{"compound": "Cu3 S4 Sb1", "space_group": "P-43m", "observed": "Cu3 S4 Sb1 (I-42m): formation enthalpy -248 kJ/mol (powder, 298 K, EMF)", "method": "r²SCAN", "ΔE_f [eV atom⁻¹]": -0.3}
{"compound": "In2AlSb3 (indium aluminum antimonide)", "space_group": "Pmmn", "system": "neutral F_i, 24-atom cell", "method": "PBEsol", "DOS near E_F (about ±0.4 eV) [states/eV per atom]": 0.370}
{"compound": "Al1 As2 B3 P2 (11-20) surface", "space_group": "P3m1", "system": "6.7 Å film", "method": "HSE06", "E_vac − E_CBM [eV]": 4.0}
{"compound": "Nb-Mo compound Nb8Mo", "space_group": "I4/mmm", "system": "(110) surface plane, 13.8 Å film", "method": "HSE06", "DOS near E_F (about ±0.2 eV) [states/eV per atom]": 0.997}
{"compound": "Na3LiAu4Br8 (sodium lithium gold bromide)", "space_group": "R-3m", "method": "HSE06", "remark": "doubtful", "reciprocal of the direction-averaged inverse hole effective mass [mₑ]": 1.500}
{"compound": "A15 Nb3Al", "space_group": "Pm-3n", "system": "Pb substituting for Al, 1 in 8", "method": "PBEsol", "substitution energy [eV]": 1.0}
{"compound": "W-Ga compound W3Ga", "space_group": "Pm-3n", "method": "r²SCAN", "DOS near E_F (about ±0.4 eV) [states/eV per atom]": 0.372}
{"compound": "Rb2Mg2BiAs", "space_group": "Imma", "method": "PBEsol", "theoretical E_gap [eV]": 0.6}
{"compound": "Ca-Ru-Zn compound Ca2RuZn3", "space_group": "R-3m", "system": "Eu_Ca, 1 in 8", "method": "SevenNet-0 (machine-learned potential)", "substitution energy [eV]": 0.0}
{"compound": "F2 Fe2 O1 Se2 Sr2 (100) surface", "space_group": "I4/mmm", "system": "6.0 Å film", "method": "HSEsol", "remark": "doubtful: the result may owe much to the strain of another method's geometry", "DOS near E_F (about ±0.2 eV) [states/eV per atom]": 0.044, "near-E_F spin polarization [%]": 23.60}
{"compound": "KPbF2Br", "space_group": "Cmcm", "method": "LDA", "m_e* [mₑ]": 0.90}
{"compound": "L12 NbRh3", "system": "Al_Rh, 16.7% Al", "method": "HSE06", "DOS near E_F (about ±0.4 eV) [states/eV per atom]": 0.414}
{"compound": "La-Y-Zn-In compound LaYZn2In2", "space_group": "P-3m1", "system": "(11-20) surface plane, 9.3 Å film", "method": "PBEsol", "E_vac − E_F [eV]": 3.7}
{"compound": "B1 Co2 Ge1 Y1 (100) surface", "space_group": "I4mm", "system": "7.4 Å film", "method": "HSE12", "DOS near E_F (about ±0.2 eV) [states/eV per atom]": 0.264}
{"compound": "As1 B3 P2 (11-20) surface", "space_group": "P3m1", "system": "8.1 Å film", "method": "PBEsol", "E_vac − E_CBM [eV]": 5.1}
{"compound": "Sc2N", "space_group": "R-3m", "system": "(11-20) surface, 9.6 Å film", "method": "r²SCAN", "average distance from each atom to its closest neighbor [Å]": 2.126, "slab thickness between the outermost nuclei [Å]": 8.154, "min. internuclear distance [Å]": 2.008}